Simulation summary

Calculations on NaInO2 (sodium indate) (#166) with PBEsol yield a modulus of rigidity (Hill average) of 58.74 GPa, a modulus of elasticity (Hill average) of 147.3 GPa, a C11 of 222.9 GPa, a C12 of 76.12 GPa and a C13 of 45.08 GPa.

With PBE, we obtain for ordered Mg0.5Zn0.5Te (#115) ((001) plane strained biaxially by -4.5%) an energy relative to the unstrained structure of 21.61 meV atom⁻¹ and an avg. in-plane stress (+ = tension) of -2.492 GPa.

With PBEsol, we obtain for SnAuMg (#186) (lattice parameters set to YAuSn values) a mean nearest-neighbor separation of 2.788 Å and an average distance from the Mg site to its 14 nearest neighbors of 3.346 Å.

With SCAN, we obtain for InAl2PAs2 (P3m1) a theoretical Eg (direct) of 1.372 eV.

Calculations on antiperovskite K3OI (at p = 4 GPa) with HSE06 yield a theoretical Eg (direct) of 2.744 eV.

With PBEsol, we obtain for ZnSrSbF (#129) an incompressibility of 51 GPa.

Calculations on rock-salt MgS (Fm-3m) with PBEsol yield an average volume per atom of 17.4 Å^3/atom. Experimentally, MgS (Fm-3m) has a volume of 17.61 Å³/atom (diffraction).

With PBE, we obtain for rock-salt NaF (Fm-3m) (-1% uniaxial strain along [111]) an energy relative to the unstrained structure of 0.269 meV atom⁻¹ and a σ_uniaxial (tensile > 0) of -0.661 GPa.